1. SrLaZn<sub>2</sub>Si<sub>2</sub> (Pmma): hybrid DFT (HSE06) calculated bandgap 0.0 eV
2. silver tricyanomethanide (Ima2), +1.6% biaxial strain in the (010) plane: DFT (LDA) calculated bandgap 3.3 eV
3. NbSn<sub>3</sub>S<sub>2</sub>Se<sub>6</sub> (P2/m), -1.5% uniaxial strain along [001]: rev-vdW-DF2 calculated bandgap 0.0 eV
4. Ta2SnO6 (C2/c), +2% uniaxial strain along [010], other dimensions held: DFT (r2SCAN) calculated bandgap 2.5 eV
5. Ge<sub>6</sub>HfSe<sub>8</sub> (R-3): hybrid DFT (HSE06) calculated bandgap 1.6 eV
6. K<sub>2</sub>ZrI<sub>4</sub>Br<sub>2</sub> (I4/m): rSCAN calculated bandgap 2.5 eV
7. RhFe<sub>3</sub> (Pmmn): PBEsol+DMFT calculated bandgap 0.0 eV
8. ZnAl4As4Te (R3m): r2SCAN0 calculated bandgap 2.8 eV
9. TiRu<sub>3</sub>Al<sub>5</sub> (Imm2): OFR2 calculated bandgap 0.0 eV
10. HgBe<sub>3</sub>S<sub>3</sub>Te (P3m1): HSEsol calculated bandgap 1.2 eV
11. Zn<sub>2</sub>TiTe<sub>4</sub> (I-42m): DFT (r2SCAN) calculated bandgap 0.6 eV
12. RhNi2Cu2Al5 (P4mm), +1% biaxial strain in the (001) plane: r2SCAN+SOC calculated bandgap 0.0 eV
13. CuGa<sub>2</sub>PSe<sub>2</sub> (I-4m2): WC (remark: doubtful: the gap is so narrow that the bands may be crossed or inverted) calculated bandgap 0.1 eV
14. arsenic telluride (R-3c), on the lattice of Sb2Te3: hybrid DFT (HSE06) calculated bandgap 0.7 eV [experimental value: unstrained As2Te3 (C2/m): band gap 1.0 eV (298 K)]
15. argon (P6<sub>3</sub>/mmc), at 8 GPa: HSE06+D3 calculated bandgap 11.3 eV [experimental value: Ar (Fm-3m) at ambient pressure: band gap 14.2 eV (exciton series limit in absorption and reflection)]
16. δ-Al<sub>3</sub>Ni<sub>2</sub>, +1.5% shear strain between [1-100] and [0001]: PBEsol+DMFT calculated bandgap 0.0 eV
17. In3Ga2P4As (I-4m2), at 3 GPa: hybrid DFT (HSE06) calculated bandgap 1.7 eV
18. erbium tantalate (P2/c), on the lattice of ScTaO4: hybrid DFT (HSE06) calculated bandgap 5.8 eV
19. Al<sub>3</sub>S<sub>2</sub> (R-3m): HSE03 calculated bandgap 0.0 eV
20. AuFeFBr<sub>3</sub> (P1): r2SCANh calculated bandgap 1.9 eV
21. Pd<sub>9</sub>NiAg<sub>2</sub> (P4/mmm), -3% biaxial strain in the (001) plane, other dimensions held: DFT (r2SCAN) calculated bandgap 0.0 eV
22. TiNb<sub>2</sub>Al (P4<sub>2</sub>/mmc), on the lattice of TiNb2Sn: hybrid DFT (HSE06) calculated bandgap 0.0 eV
23. HgCd<sub>5</sub>S<sub>2</sub>Te<sub>4</sub> (P3m1): DFT-PBEsol calculated bandgap 0.0 eV
24. ScNbN2 (P63/mmc): hybrid DFT (HSE06) calculated bandgap 0.4 eV
25. beta-tin monosulfide: r2SCAN0+SOC calculated bandgap 1.2 eV [experimental value: SnS (orthorhombic layered, Pnma): band gap 1.15 eV (80 K, optical absorption)]
26. Mn<sub>5</sub>Fe (Cm), +0.8% biaxial strain in the (100) plane: hybrid DFT (HSE06) calculated bandgap 0.0 eV
27. PbSi<sub>6</sub>CGe<sub>6</sub> (Cm), -1% biaxial strain in the (001) plane: WC calculated bandgap 0.0 eV
28. La<sub>3</sub>CuPbS<sub>7</sub> (P6<sub>3</sub>): DFT (LDA) calculated bandgap 0.9 eV
29. gamma-MoC (P-6m2), +3.6% shear strain between [0001] and [11-20]: DFT-PBEsol calculated bandgap 0.0 eV [experimental value: unstrained MoC (phase not stated): band gap 0 eV (a metal, no gap)]
30. Zr<sub>5</sub>Ru<sub>4</sub>In (P4/mmm), +2.4% uniaxial strain along [100], other dimensions held: hybrid DFT (HSE06) calculated bandgap 0.0 eV
31. Pb2CdSnS4 (R-3m): hybrid DFT (HSE06) calculated bandgap 0.8 eV
32. CdI2-type silicon disulfide: PBEsol+D3(BJ) calculated bandgap 1.1 eV